First-principles data

HfO2 (space group Pca21), under biaxial strain of +0.75% in the (001) plane by LDA => cell volume per atom 11 Å³ per atom [experiment: unstrained HfO2 (P21/c): volume 11.53 Å³/atom (diffraction)]
Cu3SbS4 (space group I-43m) by HSE06 => calculated bandgap energy 1.4 eV [experiment: Cu3SbS4 (famatinite, I-42m): band gap 0.74 eV (298 K)]
CdS (space group P63mc) by PBEsol => electron effective mass 0.11 m₀ [experiment: CdS (phase not stated): electron mass 0.21 m_e (averaged effective mass)]
W2MoS6, two-dimensional structure, +2.4% in-plane uniaxial strain perpendicular to the shortest lattice vector, other dimensions fixed by PBE => VBM depth below vacuum 5.6 eV
RhCu (space group Pmmn) by r2SCAN (remark: doubtful: it includes the strain energy of another functional's geometry) => energy relative to the P-6m2 ordering -23.96 meV atom⁻¹
Sr3ZrHf2O9 (space group P4/mmm), under biaxial strain of -3% in the (001) plane by PBE0@PBE => calculated bandgap energy 6.1 eV
PbS, sheet, on the lattice of PbSe by optB88-vdW => VBM depth below vacuum 5.0 eV
NaNiMo2O8 (space group P2/c) by r2SCAN => maximum spin magnetic moment on a single atom 1.940 μB
MnFe (space group Pm-3m), -1.5% [111] uniaxial strain by WC => net magnetic moment μ 1.5 μB per atom
GeSiO4 (space group C2), uniaxially strained by +2.4% along [100], zero transverse strain by optB88-vdW => electron effective mass 1.44 m₀
half-Heusler ZrCoBi by GW (G0W0 from PBE) => calculated lowest direct band-gap energy E_dir 1.718 eV
body-centered cubic Li, bcc starting configuration by r2SCAN => near-Fermi-level density of states (DOS, window half-width ≈ 0.4 eV) 0.443 states/eV per atom, Voigt–Reuss–Hill shear modulus 4.27 GPa, VRH-averaged elastic modulus E 11.57 GPa, elastic stiffness coefficient c11 14.24 GPa, elastic stiffness coefficient c12 12.60 GPa, elastic stiffness coefficient c44 10.65 GPa [experiment: shear modulus 4.2 GPa (β (bcc, A2)), Young's modulus 11.5 GPa (bcc), C11 13.5 GPa (cubic, single crystal, 298 K, adiabatic), C12 11.44 GPa (bcc, single crystal, 298 K), C44 10.8 GPa (single crystal)]
InGa3N4 (space group P3m1) by r2SCAN (remark: without LO-TO splitting) => maximum zone-center phonon frequency (no LO-TO splitting) 724 cm-1
HfZr3O8 (space group Amm2), under biaxial strain of +3% in the (001) plane by PBEsol => strain energy 33.14 meV atom⁻¹, average of the two in-plane principal stresses (tension taken as positive) 15.73 GPa
ScTi3O4 (space group Cmmm) by MACE-MPA-0 (machine-learned potential) => cell volume per atom 10 Å³ per atom
Pd3CoB4 (space group Pm) by PBE => near-Fermi-level density of states (DOS, window half-width ≈ 0.2 eV) 0.421 states/eV per atom
ZrMnCu2 (space group P4mm), in the unit cell of ZrTiCu2 by LDA => net magnetic moment μ 0.9 μB per atom
La2PbS4 (space group I-42d), under biaxial strain of -0.8% in the (110) plane by PBEsol => strain along the (110) plane normal 0.830 %
ZrHfN2 (space group Pmmn), -1.5% [010] uniaxial strain by LDA => near-Fermi-level density of states (DOS, window half-width ≈ 0.2 eV) 0.255 states/eV per atom
Fe2CoNiB4 (space group Pm) by r2SCAN+rVV10 (remark: doubtful) => net magnetic moment μ 0.2 μB per atom
HfSiO4 (space group R-3m), under biaxial strain of -0.75% in the (0001) plane by HSE06@PBE => calculated bandgap energy 6.3 eV [experiment: unstrained HfSiO4 (amorphous): band gap 6.0 eV]
CeCuBi (space group F-43m) by PET-OMat-S (machine-learned potential) => cell volume per atom 26 Å³ per atom
Ba2SbNbO6 (space group P4/mmm) by PBEsol (remark: doubtful) => near-Fermi-level density of states (DOS, window half-width ≈ 0.2 eV) 0.179 states/eV per atom
NaFeSn2O6 (space group C2/c), alternating spin-up and spin-down (001) planes by LDA (remark: doubtful: it includes the strain energy of another functional's geometry) => E − E_FM (reference started ferromagnetic) -89.95 meV per Fe atom
BAlAsSb (space group Pmm2), +1.5% uniaxial strain along [010] by PBEsol => a-axis lattice constant 3.773 Å, lattice parameter b 3.894 Å, c 5.629 Å, ρ_calc 4.708 g/cm³, average nearest-neighbor distance ⟨d_NN⟩ 2.289 Å, minimum distance from As to its nearest neighbors 2.201 Å
HfZrCN (space group P4/mmm) by PBEsol => calculated bandgap energy 0.0 eV
HgAu2N (space group P4/mmm) by PBEsol (remark: doubtful) => c 5.037 Å, Hg-site bond length averaged over the 2 nearest neighbours 2.519 Å
TaNbN2 (space group P4/mmm) by TPSS (remark: doubtful) => near-Fermi-level density of states (DOS, window half-width ≈ 0.2 eV) 0.443 states/eV per atom, ⟨v_F⟩ 8.095 10⁵ m/s
InGaTe2 (space group I222) by PBE => a-axis lattice constant 6.985 Å, lattice parameter b 8.372 Å, c 8.459 Å, ρ_calc 5.904 g/cm³, average nearest-neighbor distance ⟨d_NN⟩ 2.906 Å
VSeTe, two-dimensional structure, uniaxially strained by +1% along a shortest lattice vector by PBE => net magnetic moment μ 0.3 μB per atom
V3Fe3Co2 (space group P-4m2), +1% biaxial strain in the (001) plane, other dimensions held by PBEsol (remark: doubtful) => near-Fermi-level density of states (DOS, window half-width ≈ 0.2 eV) 0.858 states/eV per atom, spin polarisation near the Fermi level 9.08 %, maximum spin magnetic moment on a single atom 2.310 μB, strain energy 3.203 meV atom⁻¹, average of the two in-plane principal stresses (tension taken as positive) 4.696 GPa
FePt (space group R-3m), without spin polarization by LDA => near-Fermi-level density of states (DOS, window half-width ≈ 0.4 eV) 1.857 states/eV per atom